MoW2Se9 (Cmmm) was studied in WC, where its density of states within about 0.4 eV of the Fermi level equals 0.795 states/eV per atom.
SrSnO3 (Imma) (+1.6% axial strain in the [100] direction) was studied in DFT-PBE, where its longest distance from O to its first shell of neighbours equals 2.100 Å and its mean transverse strain equals -0.351 %.
HfZrW2P4 (Pmm2) (-1.5% biaxial strain in the (010) plane) was studied in DFT-r2SCAN, where its longest distance from W to its first shell of neighbours equals 2.531 Å and its strain normal to the (010) plane equals 1.273 %.
cubic perovskite CaNbO3 (Pm-3m) was studied in DFT-PBEsol (remark: doubtful), where its density of states within about 0.2 eV of the Fermi level equals 0.236 states/eV per atom.
NaBr (Fm-3m) (on the lattice of AgBr) was studied in DFT-PBEsol, where its mean distance to the nearest neighbour equals 2.841 Å and its mean distance from the Na site to its 6 nearest neighbours equals 2.841 Å.
Within DFT-PBEsol, Mg3Zn5O8 (Cm) (-1% axial strain in the [100] direction) is found to have a hole mass (harmonic mean over directions) of 0.693 m_e, an energy relative to the unstrained cell of 0.481 meV/atom and a uniaxial stress, positive in tension of -1.150 GPa.
Within DFT-PBE, Cs2Li2SiO4 (P-1) ((100) in-plane biaxial strain of -3.6%) (remark: doubtful) is found to have a hole mass (harmonic mean over directions) of 3.598 m_e.
KCu3MnS4 (P-43m) was studied in MACE-MPA-0 (machine-learned potential), where its lowest optical phonon at the zone centre (negative if imaginary) equals 31.18 cm⁻¹.
Within DFT-PBEsol, SnSi2Ge3 (P3m1) (-0.5% axial strain in the [1-100] direction) is found to have a lattice constant a of 4.045 Å, a lattice constant c of 9.954 Å, a density of 4.609 g/cm³, a mean distance to the nearest neighbour of 2.433 Å, a shortest distance from Ge to its first shell of neighbours of 2.399 Å and a longest distance from Ge to its first shell of neighbours of 2.637 Å.
hcp Cu ((11-20) in-plane biaxial strain of -2.4%) was studied in WC, where its volume equals 11.3 Å³/atom. As measured, unstrained Cu (Fm-3m) has a volume of 11.81 Å³/atom (diffraction).
Within PBE+D3(BJ), BiI (Fm-3m) is found to have a volume of 36.6 Å³/atom. When BiI (C2/m) is measured, the volume is 39.78 Å³/atom (diffraction).
Within PET-OMat-S (machine-learned potential), HfZr2N3 (C2/m) (+2.25% shear deformation between [100] and [010]) is found to have an energy relative to the unstrained cell of 2.467 meV/atom and a shear stress of 2.948 GPa.